First-principles data

| compound | symmetry | system | theory | remark | result | experimental value |
|---|---|---|---|---|---|---|
| Mo1 S1 Se1 | P3̄m1 | 2D sheet, thickness of 3 layers | PBE0@PBE | - | calculated band gap 1.87 eV | Mo1 S1 Se1 (P3m1): optical gap = 1.68 eV (film, 1 layer, photoluminescence) |
| matlockite-type BaFCl (100) surface | - | 11.1 Å slab | HSE06@PBE | - | electron affinity 1.00 eV | - |
| rutile hafnia (100) surface | - | 12.0 Å slab | DFT (r2SCAN) | - | ionization energy 8.06 eV | - |
| Ta2AsP | P-6m2 | (11-20) surface, 10.0 Å film | r2SCAN+SOC | - | work function 4.22 eV | - |
| Ge3 Si2 Sn1 | Imm2 | - | PET-OMat-S+D3(BJ) (machine-learned potential) | - | energy of formation 0.05 eV/atom | - |
| As2 Br1 Cl1 S1 Se1 | Pm | - | r2SCAN+D3(BJ)-ATM | - | energy of formation -0.42 eV/atom | - |
| ordered Sc₀.₅In₀.₅N (010) surface | C2/m | 4.8 Å slab | vdW-DF-cx | - | calculated band gap 0.00 eV | - |
| Al1 Ga2 La3 O9 | P3̄m1 | - | SevenNet-l3i5 (machine-learned potential) | doubtful: the cell and its end members may not have kept one structure | energy of mixing from LaAlO3 and LaGaO3 in the Pm-3m structure 0.558 meV/atom | - |
| Mg1 Zr3 (111) surface | Pm3̄m | 5.1 Å slab | DFT-PBE | doubtful: it includes the strain energy of another functional's geometry | surface energy 1.45 J/m2 | - |
| Co1 Mn1 Ni2 (110) surface | Pmmm | 3.9 Å slab | DFT (LDA) | not the ground state; doubtful | density of states within about 0.2 eV of the Fermi level 1.556 states/eV per atom; spin polarisation near the Fermi level -36.66 %; largest spin moment on one atom 3.010 μB | - |
| Ge2 Hf1 Si2 Ti1 (110) surface | F222 | 6.5 Å slab | DFT-PBEsol | - | surface energy 1.83 J/m2 | - |
| Ga1 O3 Sc1 | Cm | neutral Cu interstitial, supercell size: 30 atoms | DFT-PBE | - | net spin moment of the cell 0.926 μB; largest spin moment on one atom 0.196 μB | - |
| ordered Sc₀.₇₅Al₀.₂₅N | R3̄m | - | DFT-PBEsol | - | volume 10.4 Å³/atom | - |
| sulvanite-type Cu3TaSe4 | P-43m | neutral Ta vacancy, 32-atom cell | DFT (r2SCAN) | - | mean outward shift of the defect site's first shell of neighbours -0.143 Å; largest shift of a host atom 0.143 Å | - |
| Cd3 Se2 Te1 (110) surface | Cmc2₁ | 13.0 Å slab | DFT-PBEsol | - | surface energy 0.26 J/m2 | - |
| Cu1 Sc1 Si1 | P31m | Ti atom occupying a Sc lattice site, 1-in-9 replacement | DFT-PBEsol | - | lattice constant a 6.288 Å; lattice constant c 3.895 Å; mean distance from the doped site to its 15 nearest neighbours 2.933 Å; change in volume per atom -1.392 % | - |